alpha-Zr (P63/mmc): theory against experiment

Volume. Calculations give 23.11 Å³/atom with optB88-vdW, 21.79 Å³/atom with LDA, 23.61 Å³/atom with PET-MAD-S 1.6 (machine-learned potential), 23.73 Å³/atom with HISS, 22.53 Å³/atom with WC, 22.14 Å³/atom with HSE06+D3, 23.39 Å³/atom with PBE, 23.35 Å³/atom with OFR2, 23.45 Å³/atom with optPBE-vdW, 23.27 Å³/atom with r2SCAN+rVV10, 22.86 Å³/atom with revTPSS, 22.47 Å³/atom with PBEsol, 23.5 Å³/atom with r2SCAN and 23.72 Å³/atom with rVV10. In the lab it is 23.28 Å³/atom (diffraction).

Lattice thermal conductivity at 300 K. Calculations give 12 W/(m K) with r2SCAN. Measurements give 21 W/(m K) (thermal conductivity, hcp, 298 K) and 22.7 W/(m K) (thermal conductivity, α, 300 K).

C33. Calculations give 160 GPa with revPBE, 164.6 GPa with PBE, 156.3 GPa with PET-MAD-S 1.6 (machine-learned potential), 174 GPa with r2SCANh, 169 GPa with r2SCAN, 153 GPa with vdW-DF2, 177 GPa with PBE0, 174 GPa with r2SCAN+D3, 197 GPa with HSE06+D3, 187 GPa with HSEsol, 172.7 GPa with PBEsol, 180.2 GPa with EAM (force field), 179 GPa with revPBE+D3 and 176 GPa with LDA. Experiment gives 164.8 GPa (hcp, single crystal, 298 K), 165 GPa (hcp, single crystal), 166 GPa (single crystal) and 164.9 GPa (α, hcp, single crystal, 292.85 K, adiabatic).

Young's modulus. Calculations give 95.9 GPa with RPBE, 95.1 GPa with revPBE, 144 GPa with r2SCAN0, 77.07 GPa with PET-OMat-S (machine-learned potential), 79 GPa with LDA, 85.86 GPa with PBEsol, 134 GPa with HSE06, 38.72 GPa with ADP (force field), 101 GPa with SCAN, 81.6 GPa with BLYP, 142 GPa with PBE0, 91.32 GPa with PBE, 108 GPa with r2SCAN and 77.69 GPa with PET-OMAD-S (machine-learned potential). Measurements give 90 GPa, 94.5 GPa, 96.5 GPa (tempered at 650 F) and 98 GPa (hcp).

Shear modulus. Calculations give 34.14 GPa with PBE, 40.8 GPa with OFR2, 32.6 GPa with rev-vdW-DF2, 41 GPa with r2SCAN, 47.2 GPa with LAK, 9.27 GPa with CHGNet 0.3.0 (machine-learned potential), 32.4 GPa with vdW-DF3-opt2, 28.8 GPa with LDA, 53.8 GPa with HSE06+D3, 31.68 GPa with PBEsol, 51.9 GPa with HSEsol, 56.4 GPa with PBE0, 28.43 GPa with PET-OMat-S (machine-learned potential) and 52.6 GPa with HSE06. Experiment gives 34.5 GPa (hcp) and 35 GPa (hcp).

C11. Calculations give 162 GPa with B3LYP, 179 GPa with r2SCAN0, 152.2 GPa with r2SCAN, 143.4 GPa with PBE, 148 GPa with LDA, 157 GPa with r2SCAN+D3, 156 GPa with r2SCAN+rVV10, 171 GPa with HSE06, 155 GPa with r2SCAN+D4, 148 GPa with vdW-DF3-opt2, 144.8 GPa with PBEsol, 156 GPa with LAK, 176 GPa with PBE0 and 131.2 GPa with EAM (force field). Experiment gives 143.4 GPa (hcp, single crystal, 298 K).